Computed values

| compound | symmetry | case | functional | result | measured |
|---|---|---|---|---|---|
| AgInTe<sub>2</sub> | #115 | neutral Te vacancy (VTe), supercell size: 32 atoms | MGGAC | calculated max. energy gap near E<sub>F</sub> 0.769 eV; calculated HOMO-LUMO gap 0.769 eV | undoped AgInTe2 (I-42d): band gap 0.96 eV |
| W<sub>2</sub>MoN<sub>3</sub> | #187 | - | PBEsol | volume 10.0 Å3/atom | - |
| MgAgZn<sub>2</sub> | #119 | (100) surface, thickness t = 8.2 Å | MGGAC | D(E) averaged from about 0.2 eV below to about 0.2 eV above E<sub>F</sub> 0.312 states/eV per atom | - |
| ordered Mg<sub>0.25</sub>Zn<sub>0.75</sub>Se<sub>0.25</sub>Te<sub>0.75</sub> | #8 | (010) surface, thickness t = 10.7 Å | r2SCAN | specific surface energy 0.28 J/m² | - |